Calculated properties

tetragonal silver zinc phosphate in I4̄ by PBEsol → mean atomic volume 13.5 Å³/atom; vs measured: AgZnPO4 (P21/c): volume 14.08 Å³/atom (296 K, diffraction)
cubic NbV₂ in Fd3̄m by PET-OMat-S (machine-learned potential) → mean atomic volume 15.3 Å³/atom
hexagonal Au₃Pt in P6̄m2 by optPBE-vdW → mean atomic volume 17.6 Å³/atom
AlInF4 in C2/c by PBEsol → mean atomic volume 13.4 Å³/atom
tetragonal AlInP₂ in I4̄2d by GFN1-xTB (tight binding) → mean atomic volume 23.7 Å³/atom
rhombohedral Hg₃S₂Te₂Zn in R3m by PBEsol → mean atomic volume 28.2 Å³/atom
LaIrNi in P-6m2 by BLYP → mean atomic volume 21.9 Å³/atom
rhombohedral Ca3SiO5 in R3m by rigid-ion Morse (force field) → mean atomic volume 14.0 Å³/atom; vs measured: volume 13.10 Å³/atom (diffraction)